Calculated properties

formula & symmetry & system & theory & remark & result & experiment \\
\hline
Sc2InAlC & P4/mmm & Zn substituting for In, 12.5% Zn & r2SCAN meta-GGA & - & DOS within ~0.4 eV of EF 0.260 states/eV per atom & - \\
α-B & R-3m & Be substituting for B (6-fold site), 8.33% Be & DFT (PBEsol) & - & unit-cell parameter a 4.849 Å; c-axis lattice parameter 12.96 Å; mean dopant-site bond length (CN = 6) 1.879 Å; change in average atomic volume 3.430 % & - \\
Y3Sc4AlN8 (yttrium scandium aluminum nitride) & No. 3 & neutral N-site vacancy (next to 1 Al, 2 Sc and 3 Y), 32-atom supercell, elemental reference states & WC & doubtful: it includes the strain energy of another functional's geometry & formation enthalpy 3.6 eV & - \\
ordered RbLiSe0.25S0.25Te0.5 & No. 107 & - & vdW-DF-cx & - & mixing enthalpy with respect to P4mm Rb2Li2SeTe and P4mm Rb2Li2STe -0.053 meV/atom & - \\
Mg4ZrNb3N8 (magnesium zirconium niobium nitride) & No. 166 & neutral Zr-on-Mg antisite (site 1 of 2), 32 atoms per supercell & optPBE-vdW & - & DOS within ~0.4 eV of EF 0.339 states/eV per atom & - \\
HfVS2Te2 & No. 10 & isolated sheet, 2-layer slab & rev-vdW-DF2 & - & net spin moment 0.2 μB/atom & - \\
intermetallic Mn2Fe5 & No. 2 & - & r2SCAN meta-GGA & - & DOS within ~0.4 eV of EF 0.814 states/eV per atom; spin polarisation near the Fermi level -61.17 %; largest on-site spin moment 3.609 μ_B & - \\
L12 Ni3Fe & - & Nb on the Fe site, substituted fraction x = 1/8 & OFR2 & doubtful: it includes the strain energy of another functional's geometry & substitution energy E_sub -0.3 eV & - \\
ordered Hf0.5Zr0.25Ti0.25S2 & No. 6 & - & TASK & - & mh* (harmonic average over directions) 0.386 mₑ & - \\
Ti2AlC MAX phase & No. 194 & Bi on the Ti site, substituted fraction x = 1/16 & r2SCAN meta-GGA & - & substitution energy E_sub 5.4 eV & - \\
intermetallic NbNi2 & No. 139 & neutral Nb-site vacancy, 27 atoms per supercell & DFT-LDA & - & DOS within ~0.4 eV of EF 0.879 states/eV per atom & - \\
Sn3GeSi9C & No. 8 & - & DFT (PBEsol) & - & incompressibility 79 GPa & - \\
Ba2OsHO6 & No. 8 & Rb on the Ba site, substituted fraction x = 1/10 & r2SCAN meta-GGA & not the ground state & net spin magnetization integrated over the cell 4 μ_B; largest on-site spin moment 0.414 μ_B & - \\
Sr2CaCu2 & P4/mbm & Cd substituting for Ca, 1 in 6 & DFT (PBEsol) & - & substitution energy E_sub -0.3 eV & - \\
ferrous tantalate & No. 12 & - & HSE06 hybrid DFT & - & volume per atom 12 Å3/atom & FeTa2O6 (P42/mnm): volume 11.58 Å³/atom (diffraction) \\
CuTiGe (copper titanium germanide) & No. 62 & (010) surface, thickness t = 7.6 Å & HSE06 hybrid DFT & - & DOS within ~0.2 eV of EF 0.489 states/eV per atom & - \\
intermetallic TiW5Al2 & No. 115 & - & r2SCAN meta-GGA & - & unit-cell parameter a 5.005 Å; c-axis lattice parameter 4.922 Å; density 13.75 g/cc; ⟨dNN⟩ 2.553 Å; average nearest-neighbor distance around Al (CN = 12) 2.783 Å & - \\
Ba6GaSb2 (barium gallium antimonide) & No. 189 & - & SCAN & - & calculated E_gap 0.0 eV & - \\
CaVB4 (calcium vanadium boride) & No. 191 & (11-20) surface, thickness t = 6.1 Å & r2SCAN meta-GGA & - & surface energy 2.3 J m-2 & - \\
intermetallic Mg3Zr2 & No. 166 & - & SevenNet-0 (machine-learned potential) & - & elastic constant C44 12.79 GPa; Poisson's ratio νH in the Hill approximation 0.377 & - \\
Lu2SiO5 & P21/c & Nb substituting for Lu (site 2 of 2), 1 in 8 & DFT (PBEsol) & - & net spin magnetization integrated over the cell 2 μ_B & - \\
intermetallic Fe6In2SnPb3 & No. 44 & - & HSE06 hybrid DFT & not the ground state & DOS within ~0.4 eV of EF 0.365 states/eV per atom; spin polarisation near the Fermi level -18.54 %; largest on-site spin moment 3.069 μ_B; mixing enthalpy with respect to P6/mmm Fe3InSn2 and P6/mmm Fe3InPb2 3.858 meV/atom & - \\
ordered Cd0.6Zn0.4S0.4Te0.6 & No. 160 & (11-20) surface, thickness t = 8.5 Å & GAM & doubtful: it includes the strain energy of another functional's geometry & surface energy 0.1 J m-2 & - \\
intermetallic ZrNbGa & No. 129 & neutral Nb-site vacancy, 24 atoms per supercell & r2SCAN+D3(BJ)-ATM+SOC & - & DOS within ~0.4 eV of EF 0.769 states/eV per atom & - \\